DFT results

HSE06+D3 run on Ga2TeSe (P-6m2) finished: calculated direct band gap = 1.000 eV [observed: GaTe0.5Se0.5 (alloy, monoclinic, C2/m): band gap = 1.8 eV (nanostructure, photoluminescence)]
HISS run on YScCSe (No. 187) (remark: doubtful) finished: calculated direct band gap = 1.572 eV
DFT (LDA) run on NaK2OCl (No. 127) finished: calculated direct band gap = 1.224 eV
r2SCANh run on Cs3Ta2NbO9 (No. 65) finished: calculated direct band gap = 2.726 eV